| compound | symmetry | system | theory | result | expt. |
|---|---|---|---|---|---|
| BaCaTi$_{2}$O$_{6}$ (barium calcium titanium oxide) | P4/mmm, tetragonal | - | PBEsol | lattice constant a 3.908 Å; cell length c 7.797 Å; D$_{calc}$ 5.148 g/cm3; mean NN distance 2.094 Å | - |
| CuLaOSe | P4/nmm, tetragonal | (110) biaxial strain, ε = +2% | PBE | lattice constant a 4.086 Å; cell length c 9.019 Å; D$_{calc}$ 6.563 g/cm3; mean NN distance 2.467 Å; minimum first-shell distance around Se 2.542 Å; largest Se–ligand distance in the first coordination shell 2.542 Å | unstrained CuLaOSe (P4/nmm): a = 4.067, c = 8.797 Å (powder, X-ray diffraction) |
| cubic spinel Rh$_{2}$CuO$_{4}$ | - | at 9 gigapascals | PBEsol | lattice constant a 8.358 Å; D$_{calc}$ 7.584 g/cm3; mean NN distance 1.966 Å; minimum first-shell distance around Cu 1.947 Å; largest Cu–ligand distance in the first coordination shell 1.947 Å; volume change -4.211 % | - |
| SnSi$_{5}$C$_{6}$ | P3m1, trigonal | uniaxial strain ∥ [0001]: +1% | PBE | lattice constant a 3.174 Å; cell length c 15.83 Å; D$_{calc}$ 3.982 g/cm3; mean NN distance 1.919 Å; minimum first-shell distance around Sn 2.065 Å; largest Sn–ligand distance in the first coordination shell 2.235 Å | - |
| InGa3N4 | Pm | -1% uniaxial strain along [010] | PBE | lattice constant a 5.392 Å; b lattice parameter 3.268 Å; cell length c 5.772 Å; D$_{calc}$ 6.205 g/cm3; mean NN distance 1.983 Å; minimum first-shell distance around Ga 1.924 Å | - |
| ZrTi$_{4}$N$_{5}$ (zirconium titanium nitride) | Immm, orthorhombic | (001) biaxial strain, ε = +1% | r2SCAN | lattice constant a 3.081 Å; b lattice parameter 4.379 Å; cell length c 15.17 Å; D$_{calc}$ 5.724 g/cm3; mean NN distance 2.135 Å; minimum first-shell distance around N 2.119 Å | - |
| intermetallic RuNiGaAl | P4mm, tetragonal | (001) biaxial strain, ε = -2% | PBEsol | lattice constant a 2.927 Å; cell length c 5.762 Å; D$_{calc}$ 8.629 g/cm3; mean NN distance 2.509 Å; minimum first-shell distance around Ni 2.495 Å; largest Ni–ligand distance in the first coordination shell 2.927 Å | - |
| Mg$_{5}$ZnO$_{6}$ (magnesium zinc oxide) | C2/m, monoclinic | (001) biaxial strain, ε = +2.4% | PBEsol | lattice constant a 15.87 Å; b lattice parameter 3.058 Å; cell length c 5.125 Å; D$_{calc}$ 4.035 g/cm3; mean NN distance 2.076 Å; minimum first-shell distance around Mg 2.072 Å | - |
| intermetallic Er$_{2}$CoGa$_{8}$ | P4/mmm, tetragonal | - | PBE | lattice constant a 4.222 Å; cell length c 11.07 Å | a = 4.195, c = 10.96 Å (Ho2CoGa8 type) |
| CoAgCuAl | I-4m2 | - | PBEsol | lattice constant a 3.659 Å; cell length c 7.780 Å; D$_{calc}$ 8.205 g/cm3; mean NN distance 2.587 Å; minimum first-shell distance around Ag 2.587 Å; largest Ag–ligand distance in the first coordination shell 2.670 Å | - |
| Ti2SiPb | P-6m2 | - | PBEsol | lattice constant a 3.471 Å; cell length c 7.365 Å; D$_{calc}$ 7.152 g/cm3; mean NN distance 2.617 Å; minimum first-shell distance around Ti 2.500 Å; largest Ti–ligand distance in the first coordination shell 2.500 Å | - |
| Sn$_{2}$Ge$_{2}$STe$_{3}$ | Cm, monoclinic | (010) biaxial strain, ε = +1% | PBE | lattice constant a 7.772 Å; b lattice parameter 4.255 Å; cell length c 14.43 Å; D$_{calc}$ 5.672 g/cm3; mean NN distance 2.828 Å; minimum first-shell distance around Sn 2.768 Å | - |
| LiHfTeSe | R3m, rhombohedral | at 8 gigapascals | PBEsol | lattice constant a 3.666 Å; cell length c 19.60 Å; D$_{calc}$ 8.560 g/cm3; mean NN distance 2.597 Å; avg. NN distance at the Li site (6 neighbors) 2.628 Å | - |
| barium lanthanum ruthenium oxide Ba2LaRuO6 | R-3 | at 2.5 GPa | PBE | lattice constant a 6.091 Å; cell length c 14.69 Å; D$_{calc}$ 6.446 g/cm3; mean NN distance 2.171 Å; minimum first-shell distance around O 1.970 Å; largest O–ligand distance in the first coordination shell 1.970 Å | - |
| Ti$_{2}$ZrHfBa$_{4}$O$_{12}$ | Amm2, orthorhombic | - | PBE | lattice constant a 8.165 Å; b lattice parameter 8.265 Å; cell length c 8.416 Å; D$_{calc}$ 6.472 g/cm3; mean NN distance 2.149 Å; minimum first-shell distance around Zr 2.070 Å | - |
| MnP$_{2}$O$_{7}$ | P6$_{3}$/m, hexagonal | spin polarisation off | PBEsol | lattice constant a 4.869 Å; cell length c 12.18 Å; D$_{calc}$ 3.041 g/cm3; mean NN distance 1.564 Å | - |